Computed values

At the DFT (r2SCAN) level, Au₃Pt₂ (R3̄m, No. 166) shows a cell volume per atom of 16.5 Å3/atom.

At the DFT-PBEsol level, Zn₆CoIr (Pmm2, No. 25) shows a cell volume per atom of 12.9 Å3/atom.

According to SG4, CeCoIrB2C (F222) has a cell volume per atom of 11.6 Å3/atom.

At the SevenNet-0 (machine-learned potential) level, rock-salt indium antimonide shows a cell volume per atom of 28.9 Å3/atom. In the lab, InSb (F-43m) shows a volume of 33.98 Å³/atom (diffraction).